First-principles data

OsO4 (osmium tetraoxide) (I-42m) (at p = 8 GPa) was studied in rVV10, where its atomic volume equals 12 Å3/atom. Experimentally, OsO4 (C2) at ambient pressure has a volume of 16.43 Å³/atom (diffraction).
Ag2Cd2I3Cl3 (Cm) was studied in DFT (LDA), where its atomic volume equals 28 Å3/atom.
Within MS-PBEl, Hf4O (Pm-3m) is found to have an atomic volume of 18 Å3/atom.
Within DFT (r2SCAN), SrCaO2 (I41/amd) (+1.5% uniaxial strain along [110]) is found to have an atomic volume of 16 Å3/atom.
Within r²SCAN+D3(BJ)-ATM, Mg4HgZnO6 (C2/m) is found to have an atomic volume of 10 Å3/atom.
Within DFT (PBEsol), SnHgS2 (R-3m) is found to have an atomic volume of 25 Å3/atom.
Within DFT (PBEsol), NaRhSe2 (R3m) is found to have an atomic volume of 22 Å3/atom.
Within DFT (r2SCAN), BaSrMgB2S6 (Cm) ((100) plane strained biaxially by -2%) is found to have an atomic volume of 21 Å3/atom.
Y2ScInN4 (I4/mmm) was studied in DFT (r2SCAN), where its atomic volume equals 13 Å3/atom.
Within PET-OMat-S (machine-learned potential), NiCu3 (Cmmm) is found to have an atomic volume of 11 Å3/atom.
Within DFT (PBEsol), B2SiGe3P2 (C2) is found to have an atomic volume of 16 Å3/atom.
Within MACE-MPA-0 (machine-learned potential), GdAgO2 (R-3m) is found to have an atomic volume of 18 Å3/atom.
La2AgSn3 (Cm) was studied in DFT (r2SCAN), where its atomic volume equals 28 Å3/atom.
SeO2 (selenious anhydride) (P42/mbc) was studied in MACE-MPA-0+D3(BJ) (machine-learned potential), where its atomic volume equals 15 Å3/atom. Experiment gives it a volume of 14.65 Å³/atom (173 K, diffraction).
Within DFT (r2SCAN), MgGe2 (R-3m) is found to have an atomic volume of 21 Å3/atom.
Within MACE-MPA-0+D3(BJ) (machine-learned potential), InSbS4 (P2/m) (uniaxial strain ∥ [010]: -0.5%) (remark: doubtful: it relaxed to a cell whose proportions differ from the given one's by over 8%) is found to have an atomic volume of 22 Å3/atom.